Within r²SCAN, Al2Cu3Pd3 (space group Pn-3m) is found to have a calculated density of 8.80 g/cm3, a ΔE vs. competing phases of 39 meV atom⁻¹, an atomisation energy per atom of 4.40 eV atom⁻¹ and a D(EF) of 0.28 per eV per atom.

Measurements on Cs2CdCl4 (I4/mmm) find a formation enthalpy of -1326 kJ/mol (powder, 298.1 K, solution calorimetry). K2NiF4-type cesium tetrachlorocadmate (space group I4/mmm) was studied in HSEsol, where its E_form equals -1.8 eV atom⁻¹.

Li5Sr2Ga12 (space group R-3m) was studied in r²SCAN, where its E_form equals -0.3 eV atom⁻¹.

Within r²SCAN, Cs2KLaP2 (space group Ibam) is found to have an atomic volume of 39 A^3/atom.

Fe2LiRbO4 (space group Pma2) was studied in r2SCAN+U, where its atomic volume equals 15 A^3/atom.

Eu4N2HCl (space group R-3m) was studied in r2SCAN+U, with Eu²⁺ and U = 5 eV, where its lowest empty 4f level in r2SCAN+U equals 10.5 eV and its position of the highest occupied 4f level (r2SCAN+U) equals 0.7 eV.

Ti4MoAl5 (space group P4/mmm) was studied in r²SCAN, where its calculated density equals 4.43 g/cm3, its atomisation energy per atom equals 4.60 eV atom⁻¹ and its D(EF) equals 0.63 per eV per atom.

Within r²SCAN, Ni2FeNb2Ta4 (space group I4/mcm) is found to have a bulk elastic modulus of 221 GPa.